Calculated properties

r²SCAN run on marcasite FeTe2 (Pnnm), (001) surface, 5.8 Å film (remark: doubtful) finished: density of states within about 0.2 eV of the Fermi level = 0.776 states/eV per atom
GGA-PBEsol run on GeSi3 (C2) finished: lattice constant a = 7.751 Å, lattice constant b = 6.713 Å, lattice constant c = 7.749 Å
GGA-PBEsol run on ordered Si0.5Sn0.5 (P3m1), (11-20) surface, slab thickness 4.2 Å, H-passivated (remark: doubtful: the reference from which the result counts may be unsound) finished: surface energy relative to the bulk and H2 molecules = 0.291 J/m²
DFT-LDA run on hexagonal La2O3 (P-3m1), (0001) surface, 12.4 Å film finished: electron affinity = 2.01 eV [experiment: La2O3 (P-3m1): electron affinity 1.9 eV]
GGA-PBEsol run on L12 AuCu3 (Pm-3m) (remark: doubtful) finished: mean Fermi velocity = 8.274 10⁵ m/s
HSEsol run on ordered Ge1.5Si1.5N4 (Pm), C_N (site 1 of 8), 6.25% C-doped finished: calculated gap between filled and empty levels = 1.923 eV, net spin moment of the cell = 1 μB, largest spin moment on one atom = 0.394 μB
GGA-PBEsol run on Ni2B (I4/mcm) finished: volume = 8.5 Å³ per atom [experiment: volume 8.82 Å³/atom (diffraction)]
GGA-PBEsol run on Al4PSb2As (Pmm2) finished: volume = 25.3 Å³ per atom
GGA-PBEsol run on MoPtNi (Imm2) finished: volume = 13.5 Å³ per atom
GGA-PBEsol run on In12P6As3BiSb2 (P1) finished: mean distance from Bi to its 4 nearest neighbours = 2.823 Å
PET-OMAD-S (machine-learned potential) run on ordered Ta0.5Nb0.5Sb (Imm2), (1 0 0) surface, 7.4 Å thick film finished: surface energy = 1.82 J/m²
PBE+rVV10L run on ordered PbS0.5Se0.5 (P3m1), (11-20) surface, 10.1 Å thick film finished: electron affinity = 2.98 eV